{"compound": "TaNbCo4", "space_group": "F-43m", "system": "-1% uniaxial strain along [001]", "method": "PBE", "volume [Å³ per atom]": 12.6}
{"compound": "orthorhombic CoNi4Si10", "space_group": "Immm", "method": "PBE", "volume [Å³ per atom]": 13.3}
{"compound": "Ti2VCu3", "space_group": "P3m1", "system": "at 4 GPa", "method": "r²SCAN", "volume [Å³ per atom]": 13.2}
{"compound": "monoclinic Al5InGa2Sb2As6", "space_group": "Pm", "system": "-2% strain applied along the [010] axis", "method": "MACE-MPA-0 (machine-learned potential)", "volume [Å³ per atom]": 25.4}
{"compound": "Au", "space_group": "Fm-3m", "method": "PBE", "volume [Å³ per atom]": 18.0, "measured": "volume 16.88 Å³/atom (293 K, diffraction)"}
{"compound": "monoclinic V3CN2", "space_group": "C2/m", "method": "GFN1-xTB (tight binding)", "volume [Å³ per atom]": 8.4}
{"compound": "PtNi3SiGe3", "space_group": "Pm", "system": "-1.6% biaxial strain in the (001) plane", "method": "PBEsol", "volume [Å³ per atom]": 13.4}
{"compound": "rhombohedral GaAlAsSb", "space_group": "R3m", "system": "-1% (0001) biaxial strain", "method": "PET-MAD-S 1.6+D3(BJ) (machine-learned potential)", "volume [Å³ per atom]": 25.0}
{"compound": "tetragonal CsO2", "system": "-1% (001) biaxial strain", "method": "LDA", "volume [Å³ per atom]": 20.5, "measured": "unstrained CsO2 (I4/mmm): volume 24.55 Å³/atom (diffraction)"}
{"compound": "monoclinic LiInW2O8", "space_group": "C2/c", "method": "PET-OMat-S (machine-learned potential)", "volume [Å³ per atom]": 12.1, "measured": "volume 11.47 Å³/atom (293 K, diffraction)"}
{"compound": "neighborite (NaMgF3)", "method": "PET-OMat-S+D3(BJ) (machine-learned potential)", "volume [Å³ per atom]": 11.4, "measured": "volume 11.17 Å³/atom (125 K, diffraction)"}
{"compound": "B1 CrN", "method": "PBE", "remark": "not the ground state", "volume [Å³ per atom]": 8.9, "measured": "volume 8.92 Å³/atom (diffraction)"}
{"compound": "hexagonal Ti3B2Si", "space_group": "P63/mmc", "system": "+1.6% (0001) biaxial strain", "method": "CHGNet 0.3.0 (machine-learned potential)", "volume [Å³ per atom]": 13.2}
{"compound": "hexagonal CdSiSe2", "space_group": "P-6m2", "method": "rev-vdW-DF2", "volume [Å³ per atom]": 26.3}
{"compound": "Li2VNbO6", "space_group": "Amm2", "method": "PBEsol", "volume [Å³ per atom]": 13.0}
{"compound": "W3MoS4Se4", "space_group": "Pmm2", "system": "-2% biaxial strain in the (010) plane", "method": "PET-OMat-S+D3(BJ) (machine-learned potential)", "volume [Å³ per atom]": 18.1}
{"compound": "tetragonal Co2Ni", "space_group": "I4/mcm", "method": "PET-OMat-S (machine-learned potential)", "volume [Å³ per atom]": 11.5}
{"compound": "full-Heusler FeCo2Ge", "method": "PBE", "volume [Å³ per atom]": 11.8}
{"compound": "monoclinic Co2PtNiGe8", "space_group": "C2/m", "system": "-0.8% (001) biaxial strain", "method": "PBEsol", "volume [Å³ per atom]": 15.4}
{"compound": "monoclinic MoCrGe2S2", "space_group": "P2/m", "system": "-3% (001) biaxial strain", "method": "PET-OMat-S (machine-learned potential)", "volume [Å³ per atom]": 17.1}
{"compound": "monoclinic SnSi4", "space_group": "Cm", "system": "-1% (010) biaxial strain", "method": "WC", "volume [Å³ per atom]": 22.5}
{"compound": "monoclinic Cd8S4Se3Te", "space_group": "Pm", "method": "Stillinger-Weber (force field)", "volume [Å³ per atom]": 26.9}
{"compound": "Ti2MnOs", "space_group": "Fm-3m", "method": "PBE", "volume [Å³ per atom]": 14.1}
{"compound": "monoclinic ZrTa2C3", "space_group": "P2/m", "method": "PET-OMAD-S (machine-learned potential)", "volume [Å³ per atom]": 11.4}
{"compound": "hexagonal NbCo2", "space_group": "P63/mmc", "method": "PET-OMat-S (machine-learned potential)", "volume [Å³ per atom]": 12.7, "measured": "NbCo2 (Fd-3m): volume 12.95 Å³/atom (diffraction)"}
{"compound": "cubic Au3Ge", "space_group": "Fm-3m", "system": "at p = 5 GPa", "method": "PBEsol", "volume [Å³ per atom]": 17.0}
{"compound": "rhombohedral PbSnSTe", "space_group": "R3m", "method": "LDA", "volume [Å³ per atom]": 27.3}
{"compound": "rhombohedral BiRuFe2O6", "space_group": "R3", "method": "PBEsol", "volume [Å³ per atom]": 11.3}
{"compound": "tetragonal SrCaSn2O6", "space_group": "P4/mmm", "method": "PBE", "volume [Å³ per atom]": 13.6}
{"compound": "monoclinic MgCu2SnSe4", "space_group": "C2/m", "method": "PET-OMAD-S (machine-learned potential)", "remark": "doubtful: it relaxed to a cell whose proportions differ from the given one's by over 8%", "volume [Å³ per atom]": 19.1}
{"compound": "trigonal HfVTiO6", "space_group": "P3m1", "method": "LDA", "volume [Å³ per atom]": 9.2}
{"compound": "monoclinic Li2AgAl3O6", "space_group": "C2/m", "method": "PBE", "volume [Å³ per atom]": 9.5}